Computed values

CO2 [Pa-3] | MACE-MPA-0+D3(BJ) (machine-learned potential) | atomic volume 17.3 Å³ per atom [observed: volume = 14.82 Å³/atom (150 K, diffraction)]
Ag2CdSiSe2Te2 [Fmm2], +2% biaxial strain in the (001) plane | DFT-r2SCAN | atomic volume 28.9 Å³ per atom
CrCo [Pnma, #62], pressurized to 10 GPa | DFT-PBEsol | atomic volume 10.2 Å³ per atom
HfRuRhIn [P4<sub>2</sub>/mmc, #131] | DFT-PBEsol | atomic volume 16.2 Å³ per atom
MgHg5SeTe5 [P3m1] | PET-OMat-S (machine-learned potential) | atomic volume 35.3 Å³ per atom
ordered Sb<sub>2</sub>Se<sub>0.5</sub>Te<sub>2.5</sub> [Imm2, #44] | r2SCAN-L | atomic volume 31.5 Å³ per atom
AgCu<sub>2</sub>Bi<sub>4</sub> [R-3m, #166], pressurized to 1.5 GPa | DFT-r2SCAN | atomic volume 24.1 Å³ per atom
RbCdBiBr<sub>6</sub> [P312, #149] | DFT-PBEsol | atomic volume 37.9 Å³ per atom
Ta2SiSeTe [P3m1], +1% uniaxial strain along [1-100] | r2SCAN+D3(BJ) | atomic volume 21.7 Å³ per atom
Mg<sub>2</sub>Hg<sub>2</sub>ZnS<sub>5</sub> [R3m, #160] | DFT-r2SCAN | atomic volume 23.3 Å³ per atom
YCo<sub>2</sub>NiGa<sub>4</sub> [R-3m, #166], under uniaxial strain of -1.5% in the [0001] direction | HISS | atomic volume 14.5 Å³ per atom
PdCoCu<sub>4</sub> [Pmmm, #47] | DFT-PBEsol | atomic volume 11.8 Å³ per atom
PbH<sub>2</sub>S<sub>2</sub> [P-3m1, #164] | r2SCAN+rVV10 | atomic volume 20.8 Å³ per atom
Gd<sub>4</sub>PtHg<sub>2</sub>Ga [Pmmm, #47] | SevenNet-l3i5 (machine-learned potential) | atomic volume 25.0 Å³ per atom
Y<sub>3</sub>Fe<sub>2</sub>Co<sub>6</sub>Ni [R-3m, #166] | DFT-PBEsol | atomic volume 14.0 Å³ per atom
Y2CN2O2 [P63/mmc] | WC | atomic volume 13.6 Å³ per atom
gamma-trisilicon tetranitride, +3% equibiaxial strain in (111) | revTPSS | atomic volume 8.8 Å³ per atom [observed: unstrained Si3N4 (P63/m): volume = 10.39 Å³/atom (200 K, diffraction)]
ZrCo<sub>6</sub>P<sub>4</sub> [P-6m2, #187], +2.4% equibiaxial strain in (10-10) | DFT-r2SCAN | atomic volume 11.6 Å³ per atom
Mg<sub>4</sub>Sn<sub>3</sub> [Immm, #71] | PET-OMAD-S (machine-learned potential) | atomic volume 22.8 Å³ per atom
PtCuF4 [Immm] | DFT-r2SCAN | atomic volume 13.2 Å³ per atom
NaLi<sub>3</sub>Ta<sub>4</sub>O<sub>12</sub> [Im-3, #204] | DFT-PBEsol | atomic volume 10.8 Å³ per atom
GaAl<sub>4</sub>N<sub>2</sub>P<sub>3</sub> [I-4m2, #119] | TM | atomic volume 15.6 Å³ per atom
PtAuO2 [P2/m] | DFT-PBEsol | atomic volume 14.0 Å³ per atom
LiSc4Ir2 [R-3m] | MACE-MPA-0 (machine-learned potential) | atomic volume 19.3 Å³ per atom
Cd<sub>2</sub>In<sub>3</sub>MnS<sub>8</sub> [R-3m, #166] | DFT-r2SCAN | atomic volume 22.5 Å³ per atom
Mg<sub>2</sub>HfZrN<sub>4</sub> [P2/m, #10], -2% equibiaxial strain in (001) | PET-OMAD-S+D3(BJ) (machine-learned potential) | atomic volume 10.6 Å³ per atom
Sr<sub>9</sub>Cd<sub>4</sub>Bi<sub>9</sub> [Pbam, #55], +1% equibiaxial strain in (010) | MACE-MPA-0 (machine-learned potential) | atomic volume 36.0 Å³ per atom
Zr<sub>2</sub>SiC [P6<sub>3</sub>/mmc, #194], +1% equibiaxial strain in (0001) | DFT-PBEsol | atomic volume 16.0 Å³ per atom
ordered Sn<sub>0.5</sub>Ge<sub>0.5</sub>C<sub>2</sub> [P-3m1, #164] | SevenNet-l3i5 (machine-learned potential) | atomic volume 11.5 Å³ per atom
HgZnSSe [P63mc] | SCAN | atomic volume 24.0 Å³ per atom
Ca<sub>3</sub>PClBr<sub>2</sub> [P4/mmm, #123] | DFT-r2SCAN | atomic volume 28.1 Å³ per atom
C<sub>6</sub>H<sub>4</sub>S<sub>4</sub> [P2<sub>1</sub>/c, #14] | rVV10 | atomic volume 13.6 Å³ per atom [observed: volume = 13.96 Å³/atom (150 K, diffraction)]